How well do first-principles methods describe Y6FeSb2 (P-62m)?

Lattice constant c. Calculations give 4.084 Å with PBEsol. Experiment gives 4.193 Å (diffraction).

Volume. Calculations give 27.2 Å³/atom with r²SCAN+rVV10, 25.87 Å³/atom with PBEsol, 27.55 Å³/atom with r²SCAN, 27.19 Å³/atom with PBE, 27 Å³/atom with MACE-MPA-0 (machine-learned potential) and 24.92 Å³/atom with LDA. Measurements give 26.85 Å³/atom (diffraction).

Lattice constant a. Calculations give 8.118 Å with PBEsol. Measurements give 8.158 Å (diffraction).